Calculated properties

Ba2RuNbO6 (Pmmm) by SevenNet-0 (machine-learned potential) => minimum optical phonon frequency ω_min at the Γ point (imaginary modes negative) 79.81 1/cm
MgPb2S2Se (Imm2), +1.5% biaxial strain in the (100) plane by GLLB-SC => CBM effective mass 0.28 m_0
Pb2TiSnO6 (Pmm2), +1% strain applied along the [100] axis by GGA-PBE => CBM effective mass 0.60 m_0
MgHgS2 (R3m) by GGA-PBEsol => lattice constant a 4.097 Å, c-axis lattice parameter 19.77 Å, D_calc 5.011 g/cm^3, average nearest-neighbor distance 2.474 Å, shortest S–X distance (X in the first shell) 2.450 Å, longest S bond length in the first coordination shell 2.543 Å
Mo4SeS7 (Cm) by r²SCAN (remark: doubtful: it includes the strain energy of another functional's geometry) => enthalpy of formation -0.9 eV per atom
alpha-EuB2O4 by PBE+U => atomic volume 13 Å3/atom; vs lab value: volume 12.34 Å³/atom (diffraction)
MoNb5N6 (Cmmm) by SevenNet-0 (machine-learned potential) => enthalpy of formation -0.8 eV per atom
BaSr2Ru3O9 (P4/mmm), -2% strain applied along the [100] axis by GGA-PBE => average DOS within approximately ±0.4 eV of the Fermi level 0.547 states/eV per atom, near-EF spin polarization -3.66 %, largest atomic spin magnetic moment 1.393 μ_B
3C-SiC (F-43m), +1% biaxial strain in the (001) plane by EDIP (force field) (remark: without LO-TO splitting) => maximum zone-center phonon frequency (no LO-TO splitting) 1103 1/cm; vs lab value: unstrained SiC (3C (zinc blende), F-43m): highest zone-centre phonon 797.5 cm⁻¹ (292 K, FTIR reflectance)
FeTaO4 (Cmmm) by LAK (remark: not the ground state; doubtful: it includes the strain energy of another functional's geometry) => ΔE relative to P21/c -2.58 meV per atom
BaSrZrSnO6 (F-43m) by GGA-PBEsol => theoretical band gap 4.3 eV
HgPbSe2 (P3m1) by PET-MAD-S 1.6 (machine-learned potential) => atomic volume 35 Å3/atom
NaPSSe (R3m) by revPBE+D3(BJ) (remark: doubtful) => reciprocal of the direction-averaged inverse hole effective mass 0.781 m_0
ZnCdTe2 (R3m), (0001) biaxial strain, ε = +2.25% by GGA-PBE => lattice constant a 4.621 Å, c-axis lattice parameter 43.90 Å, D_calc 5.313 g/cm^3, average nearest-neighbor distance 2.755 Å, shortest Zn–X distance (X in the first shell) 2.674 Å, longest Zn bond length in the first coordination shell 2.780 Å
Bi-IV (Cmce), (001) biaxial strain, ε = +0.5% by GGA-PBE => lattice constant a 11.62 Å, lattice constant b 6.836 Å, c-axis lattice parameter 6.610 Å, D_calc 10.57 g/cm^3, average nearest-neighbor distance 3.325 Å, shortest Bi–X distance (X in the first shell) 3.304 Å; vs lab value: Bi (Cmce): a = 4.53, c = 4.87 Å (film, 1 layer, 295 K, STM, on the paper's own axes); unstrained Bi (trigonal, R-3m): density 9.79 g/cm³ (single crystal, 295 K)
HfSn2S5Se, sheet, +1.2% biaxial strain in its plane by GGA-PBEsol => total energy per atom referenced to zero strain 2.798 meV per atom, mean in-plane 2D stress (positive = tensile) 1.001 N/m
Ti2Mo2SeTe7 (P3m1) by DFT-LDA (remark: doubtful: it includes the strain energy of another functional's geometry) => enthalpy of formation -0.5 eV per atom
Ga7P4As3 (R3), (0001) biaxial strain, ε = +0.5% by GGA-PBEsol (remark: without LO-TO splitting) => maximum zone-center phonon frequency (no LO-TO splitting) 366 1/cm
GaAlSb2 (Cm), +1.12% shear deformation between [100] and [010] by r²SCAN => average nearest-neighbor distance 2.802 Å, shortest Sb–X distance (X in the first shell) 2.784 Å, longest Sb bond length in the first coordination shell 3.488 Å
Fe8Ni15C6 (Fm-3m) by GGA-PBE => lattice constant a 10.36 Å
TiTa2NbC4 (Cmmm) by DFT-LDA => lattice constant a 6.208 Å, lattice constant b 8.783 Å, c-axis lattice parameter 3.104 Å, D_calc 10.81 g/cm^3, average nearest-neighbor distance 2.183 Å, shortest Ti–X distance (X in the first shell) 2.171 Å
MgRuSn4 (I4/mcm) by r²SCAN (remark: doubtful) => average DOS within approximately ±0.4 eV of the Fermi level 0.222 states/eV per atom
ZnSb2TiS6 (R3) by GGA-PBEsol => reciprocal of the direction-averaged inverse hole effective mass 0.569 m_0
La2YAl3O9 (Cmmm), (001) biaxial strain, ε = +3.6% by GGA-PBE => atomic volume 11 Å3/atom